{"formula": "Be2 Cd2 Se3 Te1", "sg": "Pm", "xc": "DFT (PBEsol)", "compression modulus [GPa]": 54}
{"formula": "H4 S1 Y2", "sg": "R3̄m", "xc": "MACE-MPA-0 (machine-learned potential)", "V/N [Å3/atom]": 12}
{"formula": "Ge1 Ir1 Ta1", "sg": "P6̄m2", "xc": "DFT (PBEsol)", "remark": "doubtful", "mean magnitude of the group velocity on the Fermi surface [10⁵ m/s]": 4.761}
{"formula": "N4 Ti1 W3", "sg": "Pm", "xc": "PET-MAD-S 1.6 (machine-learned potential)", "V/N [Å3/atom]": 12}
{"formula": "Be2 Cd1 Pb1 Se4", "sg": "I4̄", "xc": "HISS", "theoretical Eg (direct) [eV]": 2.456, "hole effective mass (harmonic mean over directions) [m_e]": 0.487, "C11 [GPa]": 95.73, "C12 [GPa]": 50.57, "C13 [GPa]": 49.82, "C33 [GPa]": 52.88}
{"formula": "P", "sg": "R-3m", "case": "at 2 GPa", "xc": "HSE06+D3", "a-axis length [angstrom]": 7.738, "unit cell dimension c [angstrom]": 10.39, "density ρ [g cm⁻³]": 2.291, "average nearest-neighbour interatomic distance [angstrom]": 2.175, "d_min(P–first shell) [angstrom]": 2.175, "longest P–X distance (X = first-shell neighbor) [angstrom]": 2.176, "experimental value": "P (white, I-43m) at ambient pressure: density 1.825 g/cm³ (293 K)"}
{"formula": "chalcopyrite MgGeP₂", "case": "+0.75% shear, axes [100] and [001]", "xc": "DFT (r2SCAN)", "remark": "without LO-TO splitting", "highest phonon wavenumber at q = 0 (without LO–TO splitting) [cm⁻¹]": 389}
{"formula": "Se4 Tl3 V1", "sg": "I4̄3m", "case": "+3% (111) biaxial strain", "xc": "DFT (PBEsol)", "minimum optical phonon frequency ω_min at the Γ point (imaginary modes negative) [cm⁻¹]": 29.61, "mean clamped-ion dielectric constant": 9.813, "directionally averaged long-wavelength refractive index": 3.133}
{"formula": "Li2 O1", "sg": "Fm3̄m", "xc": "OFR2", "V/N [Å3/atom]": 8, "experimental value": "volume 8.19 Å³/atom (diffraction)"}
{"formula": "As3 Ca2 Mg2 P1 Sr2", "sg": "Cm", "xc": "HISS", "V/N [Å3/atom]": 26}
{"formula": "MgAg2SiS4", "sg": "I-4", "xc": "DFT (LDA)", "V/N [Å3/atom]": 20}
{"formula": "LaCu2Ni3", "sg": "P6/mmm", "xc": "DFT (LDA)", "minimum optical phonon frequency ω_min at the Γ point (imaginary modes negative) [cm⁻¹]": 51.58}
{"formula": "Al1 Si2 Sr1", "sg": "P3̄m1", "xc": "DFT (r2SCAN)", "intrinsic resistivity at 300 K [μΩ cm]": 63}
{"formula": "Ru2 V1 Zn1", "sg": "P4/mmm", "case": "-1% uniaxial strain parallel to [110]", "xc": "DFT (PBEsol)", "remark": "doubtful: differences from other cells or methods may come from unequal k-meshes, smearings or other settings; without LO-TO splitting", "highest phonon wavenumber at q = 0 (without LO–TO splitting) [cm⁻¹]": 257}
{"formula": "Zn5SSe4", "sg": "I-4", "xc": "DFT (PBEsol)", "remark": "without LO-TO splitting", "highest phonon wavenumber at q = 0 (without LO–TO splitting) [cm⁻¹]": 300}
{"formula": "Cu1 Hf1 Pd1", "sg": "P4/nmm", "xc": "DFT (PBEsol)", "compression modulus [GPa]": 162}
{"formula": "B20 MnSi", "case": "+2.25% (001) biaxial strain", "xc": "PET-OMat-S (machine-learned potential)", "V/N [Å3/atom]": 12, "experimental value": "unstrained MnSi (P213): volume 11.82 Å³/atom (diffraction)"}
{"formula": "Mg2 P3 Sb1 Sn2", "sg": "C2", "xc": "SevenNet-0 (machine-learned potential)", "modulus of rigidity (Hill average) [GPa]": 16.16, "VRH-averaged elastic modulus E [GPa]": 43.64, "highest zone-center phonon frequency of the computed cell [cm⁻¹]": 335.6, "Poisson's ratio (Hill)": 0.350, "isotropic aggregate VP [km s⁻¹]": 4.308, "speed of sound (shear waves, polycrystal) [km s⁻¹]": 2.070}
{"formula": "Fe3 Mn1", "sg": "P6₃/mmc", "xc": "hybrid DFT (HSE06)", "electronic density of states near the Fermi level (within about 0.2 eV) [states/eV per atom]": 0.450, "degree of spin polarisation around EF [%]": -44.01, "largest atomic spin magnetic moment [μ_B]": 4.117}
{"formula": "CsRbBr2F2", "sg": "I4mm", "case": "at 1 GPa", "xc": "DFT (LDA)", "theoretical Eg (direct) [eV]": 2.270}
{"formula": "Ca2AuO2Br", "sg": "R-3m", "case": "-4.5% biaxial strain in the (0001) plane", "xc": "DFT (LDA)", "strain energy [meV atom⁻¹]": 34.21, "avg. in-plane stress (+ = tension) [GPa]": -6.782}
{"formula": "C1 N2 Zn1", "sg": "R3̄m", "xc": "LAK", "CBM effective mass [m_e]": 0.65}
{"formula": "SrLuCuSe2S", "sg": "Cmc21", "xc": "DFT (PBEsol)", "remark": "doubtful", "low-frequency dielectric constant": 16}
{"formula": "Ca2 Mg1 Pd2", "sg": "Immm", "xc": "r²SCAN+D3(BJ)-ATM", "electronic density of states near the Fermi level (within about 0.2 eV) [states/eV per atom]": 0.398}